First-principles data

Calculations on MnNi₃ [Pm-3m, no. 221] (-1.6% equibiaxial strain in (110)) with LDA yield a theoretical E_gap of 0.0 eV. When unstrained MnNi3 (ordered fcc, Pm-3m) is measured, the band gap is 0 eV (metallic, no gap). Calculations on Ga3V3As8 [P-6] with SevenNet-0 (machine-learned potential) (remark: without LO-TO splitting) yield a highest optical phonon frequency at Γ of 336 cm^-1. Calculations on FeZnTe2 [P-4m2] (+3.6% uniaxial strain along [110]) with GGA-PBE yield a largest atomic spin magnetic moment of 2.717 μ_B. With vdW-DF-cx, we obtain for LiMgPdSn [F-43m, no. 216] an average volume per atom of 17 A^3/atom. Experiment gives LiMgPdSn (F-43m) a volume of 16.54 Å³/atom (diffraction). Calculations on Al₂Ga₂PSb₃ [Amm2, no. 38] (pressurized to 1 GPa) with PET-MAD-S 1.6 (machine-learned potential) yield an average volume per atom of 26 A^3/atom. With PET-OMat-S (machine-learned potential), we obtain for LaHg2 [P6/mmm] (-3% biaxial strain in the (0001) plane) an average volume per atom of 27 A^3/atom. As measured, unstrained LaHg2 (P6/mmm) has a volume of 25.83 Å³/atom (diffraction). Calculations on Cd₇Ge [P4/mmm, no. 123] with GGA-PBEsol yield a heat of formation of 0.1 eV per atom. Calculations on Ta₂ReMoS₈ [Pmm2, no. 25] with TPSS yield a density of states within about 0.4 eV of the Fermi energy of 0.476 states/eV per atom. With GFN1-xTB (tight binding), we obtain for C₃Si₂ [R3m, no. 160] (+1.5% equibiaxial strain in (0001)) an electron band mass of 0.62 m_0. Calculations on SnGe₃Si₂N₈ [Pm, no. 6] (+2% equibiaxial strain in (001)) with MACE-MPA-0 (machine-learned potential) yield an average volume per atom of 13 A^3/atom. With PET-OMAD-S (machine-learned potential), we obtain for molybdenum antimonide [Im-3m, no. 229] an average volume per atom of 21 A^3/atom. With GGA-PBEsol, we obtain for ZrS2 [I41/amd] a theoretical smallest valence-to-conduction band gap at the same k-point of 0.529 eV. With GGA-PBE, we obtain for InSbS₄ [Cmmm, no. 65] (remark: without LO-TO splitting) a highest optical phonon frequency at Γ of 323 cm^-1. Calculations on barium disulfide [C2/c, no. 15] (+3% (001) biaxial strain, out-of-plane dimension fixed) with GGA-PBEsol yield an E(ε) − E(0) of 12.19 meV/atom and an average in-plane stress (tensile positive) of 2.249 GPa. With GGA-PBEsol, we obtain for Ca₂Mg₂OF₆ [Pmmn, no. 59] a longest O–X distance (X = first-shell neighbor) of 2.237 angstrom. With GGA-PBE, we obtain for nickel subsulfide [R32, no. 155] (-1.5% equibiaxial strain in (0001)) a density of states within about 0.2 eV of the Fermi energy of 0.414 states/eV per atom, an E(ε) − E(0) of 5.350 meV/atom and an average in-plane stress (tensile positive) of -4.373 GPa.